Simulation summary

TiWO5 in Pm; GGA-PBEsol (remark: doubtful: it relaxed to a cell whose proportions differ from the given one's by over 8%); electronic density of states near the Fermi level (within about 0.2 eV): 0.108 states/eV per atom
HfTi2TaN4 in P2/m; r²SCAN; electronic density of states near the Fermi level (within about 0.2 eV): 0.416 states/eV per atom
Sr2HfRuO6 in C2/m; GGA-PBE; electronic density of states near the Fermi level (within about 0.2 eV): 0.282 states/eV per atom; spin polarization ratio near the Fermi energy: -98.91 %; max. atomic spin moment ms: 1.401 μB
Co2OS in P-6m2, under 10 GPa; GGA-PBEsol (remark: doubtful); electronic density of states near the Fermi level (within about 0.2 eV): 0.533 states/eV per atom
SnTiC2 in R-3m, biaxially strained by -3.6% in the (0001) plane, cell otherwise fixed; PW91; electronic density of states near the Fermi level (within about 0.2 eV): 0.207 states/eV per atom; ⟨vF⟩: 5.357 10⁵ m/s
Ti6ZnAlC2 in P4/mmm; PW91; electronic density of states near the Fermi level (within about 0.2 eV): 0.614 states/eV per atom
LaTl3 in Pm-3m, lattice parameters set to LaIn3 values; LDA; electronic density of states near the Fermi level (within about 0.2 eV): 0.505 states/eV per atom
Ni2AgSn in Fm-3m, (110) plane strained biaxially by +3.6%; GGA-PBEsol; electronic density of states near the Fermi level (within about 0.2 eV): 0.579 states/eV per atom; ⟨vF⟩: 6.005 10⁵ m/s; strain energy: 24.03 meV/atom; mean in-plane stress (negative in compression): 7.039 GPa
MnZnO2 in P3m1, +0.8% axial strain in the [1-100] direction; GGA-PBEsol (remark: not the ground state); electronic density of states near the Fermi level (within about 0.2 eV): 0.105 states/eV per atom; spin polarization ratio near the Fermi energy: 78.18 %; max. atomic spin moment ms: 4.356 μB; strain energy: 0.176 meV/atom; uniaxial stress σ (positive in tension): 0.656 GPa
NbWS4 in P-6m2, biaxially strained by +1.5% in the (0001) plane, cell otherwise fixed; GFN1-xTB (tight binding); electronic density of states near the Fermi level (within about 0.2 eV): 0.772 states/eV per atom; strain energy: 4.752 meV/atom; mean in-plane stress (negative in compression): 2.750 GPa
ω-Zr; r²SCAN; electronic density of states near the Fermi level (within about 0.2 eV): 0.892 states/eV per atom; ⟨vF⟩: 3.439 10⁵ m/s; Hill-averaged shear modulus GH: 51.23 GPa; aggregate Young's modulus Y (VRH): 130.8 GPa; elastic constant C11: 171.5 GPa; elastic constant C12: 70.66 GPa; vs experimental value: shear modulus 45.1 GPa (ultrasonic interferometry at 6.9-10.9 GPa), Young's modulus 118.3 GPa (ultrasonic velocities)
Th3Si2 in P4/mbm, (100) plane strained biaxially by -2%; r²SCAN; electronic density of states near the Fermi level (within about 0.2 eV): 0.738 states/eV per atom; strain energy: 11.49 meV/atom; mean in-plane stress (negative in compression): -3.781 GPa
Pb2Si3C3Sn2 in R3m; rev-vdW-DF2; electronic density of states near the Fermi level (within about 0.2 eV): 0.311 states/eV per atom
TaSnTe4 in P3m1; LDA; electronic density of states near the Fermi level (within about 0.2 eV): 0.798 states/eV per atom
NbV2MoS6 in R3, (0001) plane strained biaxially by +0.5%; GGA-PBEsol; electronic density of states near the Fermi level (within about 0.2 eV): 0.663 states/eV per atom; spin polarization ratio near the Fermi energy: 20.18 %; max. atomic spin moment ms: 0.524 μB; strain energy: 0.094 meV/atom; mean in-plane stress (negative in compression): 0.466 GPa
TiTaSi4 in Amm2; GGA-PBE; electronic density of states near the Fermi level (within about 0.2 eV): 0.428 states/eV per atom
WMoN2 in P-3m1; GGA-PBE; electronic density of states near the Fermi level (within about 0.2 eV): 0.449 states/eV per atom; ⟨vF⟩: 7.196 10⁵ m/s
ordered Sn0.5Ge0.5Se2 in P-3m1; LDA; electronic density of states near the Fermi level (within about 0.2 eV): 0.192 states/eV per atom
FeI2, sheet; GGA-PBE; electronic density of states near the Fermi level (within about 0.2 eV): 1.088 states/eV per atom; spin polarization ratio near the Fermi energy: -99.70 %; max. atomic spin moment ms: 3.400 μB; average in-plane Young's modulus of the sheet: 30.91 N/m
AgCd in Pm-3m; revPBE; electronic density of states near the Fermi level (within about 0.2 eV): 0.262 states/eV per atom; ⟨vF⟩: 15.41 10⁵ m/s
ordered Pt2Ge1.5Si1.5 in P-6m2, +3% strain along the [11-20] axis, no transverse cell relaxation; GGA-PBE; electronic density of states near the Fermi level (within about 0.2 eV): 0.365 states/eV per atom; strain energy: 8.013 meV/atom; uniaxial stress σ (positive in tension): 5.074 GPa
GaB2N2Sb in P3m1; GGA-PBEsol; electronic density of states near the Fermi level (within about 0.2 eV): 0.162 states/eV per atom
Ba2AlTaSe6 in P4/mmm, under 3 GPa; LDA; electronic density of states near the Fermi level (within about 0.2 eV): 0.232 states/eV per atom
Mn2Ni4ZnGe in C2/m, +2.4% uniaxial strain along [001], other dimensions held; LDA; electronic density of states near the Fermi level (within about 0.2 eV): 0.513 states/eV per atom; spin polarization ratio near the Fermi energy: -5.18 %; max. atomic spin moment ms: 3.499 μB
Ca2CuO2Cl2 in I4/mmm, (001) plane strained biaxially by -1%; LDA; electronic density of states near the Fermi level (within about 0.2 eV): 0.110 states/eV per atom; strain energy: 2.547 meV/atom
InHgO in P4/mmm; r²SCAN; electronic density of states near the Fermi level (within about 0.2 eV): 0.341 states/eV per atom; ⟨vF⟩: 7.855 10⁵ m/s
RuNi3Ge2Si2 in Pm; r²SCAN; electronic density of states near the Fermi level (within about 0.2 eV): 0.236 states/eV per atom
FeB-type YNi, (001) plane strained biaxially by -1.6%; GGA-PBE; electronic density of states near the Fermi level (within about 0.2 eV): 0.746 states/eV per atom
Sr2TiNbO6 in P4/mmm, (100) plane strained biaxially by +2.4%; r²SCAN; electronic density of states near the Fermi level (within about 0.2 eV): 0.228 states/eV per atom; strain energy: 14.65 meV/atom; mean in-plane stress (negative in compression): 7.769 GPa
HgPbS2 in P4/mmm; vdW-DF2; electronic density of states near the Fermi level (within about 0.2 eV): 0.238 states/eV per atom; ⟨vF⟩: 5.124 10⁵ m/s; Hill-averaged shear modulus GH: 22.05 GPa; aggregate Young's modulus Y (VRH): 57.37 GPa; elastic constant C11: 77.20 GPa; elastic constant C12: 40.25 GPa
CaF2-type PtGa2; GGA-PBE; electronic density of states near the Fermi level (within about 0.2 eV): 0.417 states/eV per atom; ⟨vF⟩: 9.906 10⁵ m/s
NiAl in P213, on the lattice of NiSi; GGA-PBE; electronic density of states near the Fermi level (within about 0.2 eV): 0.282 states/eV per atom